{"compound": "bcc Ag", "method": "GGA-PBE", "volume [A^3/atom]": 18.0, "experiment": "Ag (Fm-3m): volume 16.87 Å³/atom (diffraction)"}
{"compound": "Li₃Bi", "space_group": "P6₃/mmc", "method": "SCAN", "volume [A^3/atom]": 21.1}
{"compound": "CoNi₂Si₆", "space_group": "P3̄m1", "method": "GGA-PBE", "volume [A^3/atom]": 13.1}
{"compound": "RbKMg₂F₆", "space_group": "Fm3̄m", "method": "r2SCAN meta-GGA", "volume [A^3/atom]": 12.9}
{"compound": "ferroelectric LiTaO3", "space_group": "R3c", "method": "GGA-PBE", "volume [A^3/atom]": 10.9, "experiment": "volume 10.57 Å³/atom (293 K, diffraction)"}
{"compound": "CaIrO3", "space_group": "Cmcm", "method": "GGA-PBEsol", "volume [A^3/atom]": 11.2, "experiment": "volume 11.34 Å³/atom (298 K, diffraction)"}
{"compound": "Rb₄PtPdC₄", "space_group": "P3̄m1", "method": "PET-OMat-S (machine-learned potential)", "volume [A^3/atom]": 27.2}
{"compound": "NaBi", "space_group": "P4/mmm", "system": "at 0.5 GPa", "method": "GGA-PBE", "volume [A^3/atom]": 28.8}
{"compound": "Hf2WN3", "space_group": "Immm", "system": "at 12 GPa", "method": "r2SCAN meta-GGA", "volume [A^3/atom]": 10.7}
{"compound": "SrCeO3", "space_group": "P3m1", "system": "+1.6% biaxial strain in the (0001) plane", "method": "r2SCAN meta-GGA", "volume [A^3/atom]": 15.6}
{"compound": "Ta2O5", "space_group": "Pbam", "system": "+2.4% biaxial strain in the (010) plane", "method": "GGA-PBE", "volume [A^3/atom]": 18.4, "experiment": "unstrained Ta2O5 (Pmmm): volume 12.73 Å³/atom (diffraction)"}
{"compound": "Si₂GeSn", "space_group": "Pmm2", "system": "-1.6% biaxial strain parallel to (001)", "method": "SevenNet-l3i5 (machine-learned potential)", "volume [A^3/atom]": 24.1}
{"compound": "PtRuGeSi", "space_group": "Pm", "method": "SevenNet-l3i5 (machine-learned potential)", "volume [A^3/atom]": 15.2}
{"compound": "HfNbGa₄", "space_group": "Pmmm", "method": "PET-OMat-S (machine-learned potential)", "volume [A^3/atom]": 17.3}
{"compound": "Ti8Si5Ge3", "space_group": "Cm", "method": "revTPSS", "volume [A^3/atom]": 15.0}
{"compound": "Ba2TiSnO6", "space_group": "Pmm2", "system": "+2% biaxial strain in the (001) plane", "method": "CHGNet 0.3.0+D3(BJ) (machine-learned potential)", "volume [A^3/atom]": 14.1}